Volume: calculated and measured

### C2H2F5N3S (P21/c)
| source | value | notes |
|---|---|---|
| experiment | 11.42 Å³/atom | 90 K, diffraction |
| r2SCAN+rVV10 | 10.91 Å³/atom | calculated |

### ErAuSn (F-43m)
| source | value | notes |
|---|---|---|
| experiment | 24.02 Å³/atom | diffraction |
| PBE | 25.94 Å³/atom | calculated |
| CHGNet 0.3.0 (machine-learned potential) | 25.12 Å³/atom | calculated |

### FeCr2O4 (Fd-3m)
| source | value | notes |
|---|---|---|
| experiment | 10.50 Å³/atom | diffraction |
| LDA | 9.64 Å³/atom | calculated |
| PBE | 10.51 Å³/atom | calculated |
| HSE06 | 10.47 Å³/atom | calculated |

### Cd3(SeO3)2(SeO4) (P21)
| source | value | notes |
|---|---|---|
| experiment | 14.24 Å³/atom | 293 K, diffraction |
| r2SCAN | 14.38 Å³/atom | calculated |
| PBEsol | 14.34 Å³/atom | calculated |
| MACE-MPA-0+D3(BJ) (machine-learned potential) | 14.56 Å³/atom | calculated |

### Sn(SO4)2·2H2O (P21/c)
| source | value | notes |
|---|---|---|
| experiment | 10.86 Å³/atom | 293 K, diffraction |
| r2SCAN+rVV10 | 10.5 Å³/atom | calculated |

### NiAs-type TiSb (P63/mmc)
| source | value | notes |
|---|---|---|
| experiment | 22.91 Å³/atom | diffraction |
| PBE | 22.2 Å³/atom | calculated |
| PBEsol | 21.31 Å³/atom | calculated |
| LDA | 20.83 Å³/atom | calculated |

### C4H14O6P2Sn (P21/c)
| source | value | notes |
|---|---|---|
| experiment | 10.23 Å³/atom | 150 K, diffraction |
| r2SCAN+rVV10 | 9.55 Å³/atom | calculated |

### La2GeS5 (P21/c)
| source | value | notes |
|---|---|---|
| experiment | 23.47 Å³/atom | diffraction |
| r2SCAN+rVV10 | 25.59 Å³/atom | calculated |
| r2SCAN | 24.02 Å³/atom | calculated |

### C14H10O2N4 (P-1)
| source | value | notes |
|---|---|---|
| experiment | 10.11 Å³/atom | 294 K, diffraction |
| r2SCAN+rVV10 | 9.39 Å³/atom | calculated |

### NiAs-type CrTe (P63/mmc)
| source | value | notes |
|---|---|---|
| experiment | 21.31 Å³/atom | diffraction |
| PBE | 23.18 Å³/atom | calculated |
| LDA | 20.51 Å³/atom | calculated |
| HSE06 | 23.71 Å³/atom | calculated |

### Ca2VN3 (C2/c)
| source | value | notes |
|---|---|---|
| experiment | 14.09 Å³/atom | 293 K, diffraction |
| PBEsol | 13.69 Å³/atom | calculated |
| r2SCAN | 13.97 Å³/atom | calculated |
| r2SCAN+rVV10 | 13.82 Å³/atom | calculated |

### AgNO2 (Imm2)
| source | value | notes |
|---|---|---|
| experiment | 14.10 Å³/atom | diffraction |
| HSE06 | 16.37 Å³/atom | calculated |
| LDA | 12 Å³/atom | calculated |
| PBEsol | 13.31 Å³/atom | calculated |